First-principles data

When zirconium tritelluride (P2$_1$/m) is calculated with r2SCAN+D3(BJ), the calculated electronic band gap is 0.0 eV. In experiments on it, the band gap is 0 eV (monoclinic, a metal, no gap). When Al$_3$GaO$_6$ (R3) is calculated with PBE0@PBE, the calculated electronic band gap is 7.4 eV. In experiments on Al3GaO6 (alloy, R-3c), the band gap is 7.88 eV (film, XPS energy-loss onset). When B1 barium sulfide (uniaxial [110] strain of +2%, laterally clamped) is calculated with GW (G0W0 from LDA), the calculated electronic band gap is 3.5 eV. When unstrained BaS (Fm-3m) is measured, the band gap is 3.81 eV (an indirect gap, at an unstated temperature). When Cs3Cl2Br (Immm) (-3.6% uniaxial strain along [100]) is calculated with DFT (PBEsol), the calculated electronic band gap is 4.5 eV. We ran HSEsol on Cs4HfTiCl12 (R-3m) (at 2 GPa) and found that its calculated electronic band gap is 3.6 eV. We ran r2SCAN meta-GGA on tantalum pentoxide (Pmm2) (+3% uniaxial deformation along [010]) and found that its calculated electronic band gap is 2.4 eV. In experiments on unstrained Ta2O5 (phase not stated), the band gap is 3.9 eV. We ran HSE06 hybrid DFT on a two-dimensional (2D) nanosheet of MoWO$_6$ and found that its calculated electronic band gap is 1.1 eV. When MoWTe$_4$ (P-3m1) (biaxial ε$_∥$ = -0.75%, (0001) plane) is calculated with HSE06@PBE, the calculated electronic band gap is 1.1 eV. When SrK$_4$Se$_2$F$_2$ (P4/mmm) (-1.2% uniaxial deformation along [001]) is calculated with PBE0@PBE, the calculated electronic band gap is 2.8 eV. We ran HSE06@PBE on Mg2Bi2O7 (C2/m) and found that its calculated electronic band gap is 1.9 eV. We ran GW (G0W0 from PBE) on PtTiS$_2$Se$_2$ (P2/m) (remark: doubtful: the step to a band edge, which was taken from another method's bands, may not hold here) and found that its calculated electronic band gap is 0.8 eV. When TaPb$_2$ScO$_6$ (Pmm2) (-1% uniaxial deformation along [001]) is calculated with HSEsol, the calculated electronic band gap is 3.6 eV. We ran GW (G0W0 from PBEsol) on tetragonal PbTiO3 (P4mm) and found that its calculated electronic band gap is 3.8 eV. We ran RPBE+D3 on GaInSeTe (Cm) (+1.5% (100) biaxial strain, out-of-plane dimension fixed) (remark: doubtful: the gap is so narrow that the bands may be crossed or inverted) and found that its calculated electronic band gap is 0.1 eV. We ran HSE06@PBE on WO3 (P4/nmm) (-3% biaxial strain in the (110) plane) and found that its calculated electronic band gap is 2.2 eV. When WO3 (P21/c) is measured, the band gap is 2.7 eV (n-type). When NbTaLi$_2$O$_6$ (P4/m) is calculated with HSE06@PBE, the calculated electronic band gap is 3.9 eV.